First-principles data

crystal	space group	system	lab value	functional	average volume per atom [Å^3/atom]
Pd9InSb2	P-3m1	-	-	DFT (LDA)	15.5
monoclinic AgBi₃O₆	P2/m, no. 10	-	-	hybrid DFT (HSE06)	15.4
trigonal InGa₅PAs₅	P3m1, no. 156	-	-	hybrid DFT (HSE06)	23.4
HgGaAlS3Se	P1	-	-	DFT (PBEsol)	22.9
monoclinic Ge₃CO₈	C2, no. 5	-	-	SevenNet-0 (machine-learned potential)	15.8
hexagonal Ta₄SnC₂As	P6̄m2, no. 187	-	-	SCAN	14.7
triclinic LiInSnTe₃Se	P1, no. 1	-	-	DFT (r2SCAN)	33.6
Ga3AlN2As2	Fmm2	-	-	hybrid DFT (HSE06)	16.3
tetragonal CaHf₂Pt₂	I4/mmm, no. 139	-	-	DFT (PBEsol)	22.2
Zn2SbTe	P-6m2	-	-	hybrid DFT (HSE06)	23.3
monoclinic HfZrSnS₆	Cm, no. 8	+2% biaxial strain in the (001) plane	-	PET-MAD-S 1.6+D3(BJ) (machine-learned potential)	23.3
orthorhombic BaMg₂Au	Cmcm, no. 63	-	-	DFT (PBEsol)	27.1
SrRuIrSe6	P312	-	-	DFT (LDA)	22.0
Ca2Al3	Immm	-	-	BLYP	25.5
monoclinic Be₃Zn₃TeSe₅	Cm, no. 8	-	-	r2SCAN+D3(BJ)-ATM+SOC	20.6
antifluorite dipotassium telluride	-	+1.5% uniaxial strain along [001]	unstrained K2Te (Fm-3m): volume = 45.15 Å³/atom (diffraction)	WC	44.9